{"compound": "Zn2Hg2S3Te", "space_group": "P3m1", "method": "PET-OMAD-S (machine-learned potential)", "modulus of rigidity (Hill average) [GPa]": 17.34, "Hill-averaged Young's modulus [GPa]": 47.10, "elastic stiffness coefficient c11 [GPa]": 70.75, "elastic stiffness coefficient c12 [GPa]": 43.68, "elastic stiffness coefficient c13 [GPa]": 40.71, "elastic stiffness coefficient c33 [GPa]": 117.1}
{"compound": "Zn2Ti3Zr3Si", "space_group": "P-62m", "method": "DFT (r2SCAN)", "near-Fermi-level density of states (DOS, window half-width ≈ 0.2 eV) [states/eV per atom]": 1.278}
{"compound": "In2P2S2Te5Se", "space_group": "P1", "system": "-0.5% uniaxial strain along [010]", "method": "hybrid DFT (HSE06)", "theoretical E_gap [eV]": 1.42}
{"compound": "Si2CGe", "space_group": "P6_3mc", "method": "GFN1-xTB (tight binding)", "near-Fermi-level density of states (DOS, window half-width ≈ 0.2 eV) [states/eV per atom]": 0.059}
{"compound": "Zn2CdMg2Te5", "space_group": "I-4m2", "method": "HSEsol", "elastic stiffness coefficient c13 [GPa]": 37.29, "elastic stiffness coefficient c33 [GPa]": 61.29, "elastic stiffness coefficient c44 [GPa]": 22.39, "Hill-averaged Poisson ratio": 0.329, "speed of sound (longitudinal, polycrystalline) [km/s]": 3.690, "polycrystalline transverse sound velocity [km/s]": 1.861}
{"compound": "Ca2PdPt3", "space_group": "R-3m", "method": "DFT (r2SCAN)", "compression modulus [GPa]": 137}
{"compound": "InYLa2N", "space_group": "P4/mmm", "method": "DFT-LDA", "near-Fermi-level density of states (DOS, window half-width ≈ 0.4 eV) [states/eV per atom]": 0.513}
{"compound": "AlGaInSbP4", "space_group": "Pm", "method": "PET-OMat-S (machine-learned potential)", "highest zone-center phonon frequency of the computed cell [1/cm]": 392.2}
{"compound": "NaLiMgSe2", "space_group": "I-4m2", "method": "SCAN0", "volume per atom [Å³/atom]": 22.8}
{"compound": "HgZr2ScN", "space_group": "P4/mmm", "method": "DFT-LDA", "compression modulus [GPa]": 157}
{"compound": "AgPt4", "space_group": "I4/m", "method": "DFT (r2SCAN)", "volume per atom [Å³/atom]": 15.6}
{"compound": "ordered Hf0.25Ti0.75O2", "space_group": "Pm", "method": "DFT (r2SCAN)", "volume per atom [Å³/atom]": 17.5}
{"compound": "TiAg3LiSe3S", "space_group": "R3m", "method": "DFT (PBEsol)", "compression modulus [GPa]": 36}
{"compound": "Au2InAlS2Se2", "space_group": "C2", "method": "DFT (r2SCAN)", "remark": "without LO-TO splitting", "maximum zone-center phonon frequency (no LO-TO splitting) [1/cm]": 463}
{"compound": "Ir4NiPd3Si4", "space_group": "I-42m", "method": "DFT (PBEsol)", "elastic stiffness coefficient c33 [GPa]": 387.0, "elastic stiffness coefficient c44 [GPa]": 50.97, "Hill-averaged Poisson ratio": 0.390, "speed of sound (longitudinal, polycrystalline) [km/s]": 4.781, "polycrystalline transverse sound velocity [km/s]": 2.033, "Debye temperature from elastic wave velocities [K]": 286.6}
{"compound": "InGa2AlP4", "space_group": "R3m", "method": "DFT (PBEsol)", "remark": "doubtful", "static dielectric constant ε0": 12.5}
{"compound": "HgNa2SiTe4", "space_group": "I-42m", "method": "MACE-MPA-0 (machine-learned potential)", "lowest zone-center optical phonon frequency (negative if imaginary) [1/cm]": 25.17}
{"compound": "orthorhombic germanium monosulfide", "system": "+1.5% shear strain between [010] and [100]", "expt.": "unstrained GeS (Pnma): smallest direct gap 1.6 eV (single crystal, room-temperature absorption)", "method": "hybrid DFT (HSE06)", "theoretical lowest direct band-gap energy E_dir [eV]": 1.752}
{"compound": "W5MoNb2Ta4", "space_group": "I4mm", "method": "DFT-LDA", "remark": "doubtful: it includes the strain energy of another functional's geometry", "formation energy referenced to the P4/mmm phases of Ta2NbMo3 and Ta2NbW3 [meV/atom]": 0.149}
{"compound": "ScCu4Ga", "space_group": "Cmmm", "method": "hybrid DFT (HSE06)", "remark": "doubtful: it includes the strain energy of another functional's geometry", "heat of formation [eV per atom]": -0.25}
{"compound": "SnHgCu2S3Te", "space_group": "Cm", "method": "hybrid DFT (HSE06)", "highest zone-center phonon frequency of the computed cell [1/cm]": 337.4}
{"compound": "Al2GaTl2N5", "space_group": "I-4m2", "method": "DFT (PBEsol)", "lowest zone-center optical phonon frequency (negative if imaginary) [1/cm]": 54.09}
{"compound": "Zn5Cd2S5Te2", "space_group": "R3m", "method": "PET-OMat-S (machine-learned potential)", "remark": "without LO-TO splitting", "maximum zone-center phonon frequency (no LO-TO splitting) [1/cm]": 315}
{"compound": "Sr3BaCl4F4", "space_group": "I4mm", "method": "hybrid DFT (HSE06)", "theoretical lowest direct band-gap energy E_dir [eV]": 5.637, "elastic stiffness coefficient c11 [GPa]": 94.37, "elastic stiffness coefficient c12 [GPa]": 21.12, "elastic stiffness coefficient c13 [GPa]": 24.25, "elastic stiffness coefficient c33 [GPa]": 77.38, "elastic stiffness coefficient c44 [GPa]": 14.09}
{"compound": "Ca2LaBiO6", "space_group": "C2/m", "method": "DFT (r2SCAN)", "hole effective mass (harmonic mean over directions) [m_e]": 1.574}
{"compound": "AlHg2KS4", "space_group": "I222", "system": "at 0.5 GPa", "method": "DFT (PBEsol)", "lowest zone-center optical phonon frequency (negative if imaginary) [1/cm]": 37.08, "one-third of the trace of the high-frequency dielectric tensor": 5.849, "n_avg (long-wavelength limit, mean over directions)": 2.418}
{"compound": "LuSrBaAsO6", "space_group": "F-43m", "method": "DD-PBE0", "theoretical E_gap [eV]": 5.95}
{"compound": "InAgAuY", "space_group": "F-43m", "method": "hybrid DFT (HSE06)", "lowest zone-center optical phonon frequency (negative if imaginary) [1/cm]": 77.07}
{"compound": "Sn2HfGeO8", "space_group": "Cmm2", "method": "DFT (PBEsol)", "hole effective mass (harmonic mean over directions) [m_e]": 1.577, "modulus of rigidity (Hill average) [GPa]": 101.0, "Hill-averaged Young's modulus [GPa]": 260.8, "Hill-averaged Poisson ratio": 0.291, "speed of sound (longitudinal, polycrystalline) [km/s]": 6.813}
{"compound": "CuAgBa2Sb2", "space_group": "P-6m2", "method": "DFT (PBEsol)", "volume per atom [Å³/atom]": 29.3}
{"compound": "WGe2", "space_group": "I4/mmm", "method": "SCAN", "theoretical E_gap [eV]": 0.00}
{"compound": "LaGeN2F", "space_group": "Cmcm", "method": "DFT (r2SCAN)", "static dielectric constant ε0": 19.2}